DFT results

MnB2O4 in P21/c by r²SCAN+U => mean atomic volume 8.3 Å³/atom
tetragonal spinel MgMn2O4 by r²SCAN+U => mean atomic volume 10.9 Å³/atom; vs observed: volume 10.88 Å³/atom (diffraction)
tetragonal NdAlGe in I4_1md, (110) face by DFT-r2SCAN => surface formation energy 1.07 J/m²
Hf3Se2 in I4/mmm, (001) surface by r²SCAN+D4 => surface formation energy 0.18 J/m²